ZrSSe in R3m, two-dimensional structure, 2 layers
functional: PBE+D3(BJ)
remark: doubtful
electron affinity (EA): 5.92 eV

chromium(III) oxychloride in Pmmn, two-dimensional structure, 2 layers
functional: rVV10
electron affinity (EA): 5.09 eV

copper germanium selenide in Cc, (010) face, 17.6 Å film
functional: PBEsol
electron affinity (EA): 4.78 eV

HgP<sub>4</sub> in P2<sub>1</sub>/c, (010) face, 10.4 Å film
functional: PBEsol
electron affinity (EA): 4.48 eV

WMoSSe<sub>3</sub> in Cm, two-dimensional structure, 2 layers
functional: HSE06@PBE
electron affinity (EA): 3.70 eV

BiInSe<sub>3</sub>, substitutional Ga on the In site in a sheet, under -0.8% of biaxial strain in its plane, 1 in 7
functional: PBE
remark: doubtful
electron affinity (EA): 4.86 eV

AgGaNBr in R3m, (11-20) surface, 8.3 Å film
functional: r2SCAN
electron affinity (EA): 5.46 eV

rhombohedral indium oxide, (0001) face, 4.8 Å film
functional: PBE+D3(BJ)
electron affinity (EA): 4.29 eV
measured: In2O3 (Ia-3): electron affinity 4.5 eV

ScAgS<sub>2</sub> in R3m, (11-20) face, 7.4 Å film
functional: HSE06
electron affinity (EA): 3.49 eV

Ga<sub>2</sub>NAs in P3m1, (11-20) face, 5.4 Å film
functional: PBEsol+D3(BJ)
electron affinity (EA): 4.55 eV

magnesium tungstate in I4<sub>1</sub>/amd, (110) face, 7.1 Å film
functional: PBE0@PBE
electron affinity (EA): 2.51 eV

Li<sub>2</sub>MgPb in P6<sub>3</sub>/mmc, (0001) face, 4.3 Å film
functional: PBEsol
electron affinity (EA): 2.57 eV

Mg<sub>5</sub>Se<sub>2</sub>Te<sub>3</sub> in C2/m, (100) face, 4.6 Å film
functional: PBE
electron affinity (EA): 3.96 eV

Mo<sub>2</sub>SSe<sub>3</sub> in Cm, two-dimensional structure, 2 layers
functional: PBE+D3(BJ)
remark: doubtful
electron affinity (EA): 3.75 eV

In<sub>3</sub>PSb<sub>2</sub> in Imm2, (010) face, 20.1 Å film
functional: PBE+D3(BJ)
electron affinity (EA): 4.33 eV

wurtzite MgS in P63mc, (10-10) surface, 13.9 Å film
functional: LAK
electron affinity (EA): 2.59 eV

2H-zinc selenide, (10-10) face, 3.5 Å film
functional: PBEsol+D3(BJ)
electron affinity (EA): 3.23 eV
measured: ZnSe (F-43m): electron affinity 4.09 eV (approximate value)

indium monotelluride in P-6m2, two-dimensional structure, 1 layer
functional: PBE+D3(BJ)
electron affinity (EA): 3.83 eV

WMoTe<sub>4</sub> in Cm, two-dimensional structure, 1 layer
functional: PBE0@PBE
electron affinity (EA): 2.99 eV

diaspore (HAlO<sub>2</sub>), (010) face, 4.3 Å film
functional: PBEsol
electron affinity (EA): 4.61 eV

PbSb<sub>2</sub>Te<sub>4</sub> in R-3m, two-dimensional structure, 2 layers
functional: r2SCAN+rVV10
electron affinity (EA): 4.33 eV

rutile-type silica, (101) face, 11.3 Å film
functional: PBEsol
electron affinity (EA): 3.19 eV
measured: SiO2 (amorphous): electron affinity 0.9 eV (298 K)

3C-gallium phosphide, (110) face, 11.7 Å film
functional: PBE0@PBE
electron affinity (EA): 3.58 eV
measured: electron affinity 3.74 eV ((110) face, photoemission ionisation energy less the band gap)

silver carbonate in P2<sub>1</sub>/m, (001) face, 9.8 Å film
functional: r2SCAN
electron affinity (EA): 5.00 eV

zinc fluoride, slab cut parallel to the (001) plane, about 8 Å thick
functional: PBEsol
electron affinity (EA): 4.04 eV

In<sub>3</sub>Al<sub>2</sub>As<sub>4</sub>Sb in R3m, (11-20) face, 4.3 Å film
functional: PBE+D3
electron affinity (EA): 3.47 eV

K<sub>2</sub>HgO<sub>2</sub> in I4/mmm, (100) face, 7.8 Å film
functional: revPBE+D3(BJ)
electron affinity (EA): 1.38 eV

InGaZnO4 in R3m, (11-20) surface, 6.6 Å film
functional: PBE+D3(BJ)
electron affinity (EA): 4.74 eV

Cs<sub>2</sub>NaBr<sub>3</sub> in P-3m1, (11-20) face, 4.7 Å film
functional: PBE
electron affinity (EA): 1.53 eV

InGa<sub>2</sub>AlAs<sub>4</sub> in R3m, (11-20) face, 6.2 Å film
functional: PBE
electron affinity (EA): 4.67 eV

CdZn<sub>2</sub>Te<sub>3</sub> in P3m1, (11-20) face, 6.5 Å film
functional: LDA
electron affinity (EA): 3.98 eV

tetragonal zirconium oxysulfide, (101) face, 9.3 Å film
functional: PBE0
electron affinity (EA): 3.43 eV